crystal & space group & system & theory & remark & result & measured \\
\hline
Pb4O2SBr2 & C2/m & - & r2SCAN & - & calculated energy gap 2.09 eV & - \\
SrZnAsF & - & slab model of the (100) surface, about 8 Å thick & PBEsol & - & calculated minimum direct band gap 1.070 eV & - \\
Ta2SnO6 & C2/c & - & r2SCAN & - & cell volume per atom 13.0 A^3/atom & Ta2SnO6 (Cc): volume 12.85 Å³/atom (diffraction) \\
ScMn3S4 & Pm-3m & - & r2SCAN & not the ground state & Poisson's ratio (Voigt–Reuss–Hill average) 0.264; longitudinal acoustic velocity (polycrystalline average) 6.292 km s⁻¹; polycrystalline shear wave velocity 3.564 km s⁻¹; ΘD (elastic) 453.7 K & - \\
Y2ScGa6 & P6/mmm & (10-10) facet, 19.0 Å film & r2SCAN & - & calculated energy gap 0.00 eV & - \\
SrCoNiP2 & I-4m2 & neutral Ni-on-Co antisite, 25-atom cell & r2SCAN & - & average DOS within approximately ±0.4 eV of the Fermi level 0.578 states/eV per atom; degree of spin polarisation around EF -4.23 %; net spin magnetic moment per cell 5.477 μB; maximum local spin moment 1.025 μB & - \\
BaCaZnS3 & Cmcm & V_Zn (q = 0), 36-atom cell, from the pure elements & r2SCAN & - & ΔEf 4.08 eV & - \\
Ti2NbMo3N6 & R3 & Zr_Ti (site 1 of 2), 1 in 8 & PET-MAD-S 1.6 (machine-learned potential) & - & substitutional energy 0.23 eV & - \\
Ba2SnBiO6 & Fm-3m & Fe_Bi, 1 in 4 & PBEsol & - & average DOS within approximately ±0.4 eV of the Fermi level 0.086 states/eV per atom; degree of spin polarisation around EF -7.82 %; net spin magnetic moment per cell 4.78 μB; maximum local spin moment 3.815 μB & - \\
Y3Sc2InN6 & Cmmm & (010) surface, 21.3 Å film & r²SCAN+D3(BJ)-ATM & - & CBM depth below vacuum 2.78 eV & - \\
SnZrNb2S8 & P3m1 & V_S (q = 0) (site 3 of 8), 48-atom cell & HSE06+D3(BJ) & - & average DOS within approximately ±0.4 eV of the Fermi level 0.347 states/eV per atom & - \\
Au5Zn2Ga2 & - & (001) film, about 10 Å thick (on the ordered crystal's own axes), with Cu for the outermost Au & BEEF-vdW & - & work function Φ 4.38 eV & - \\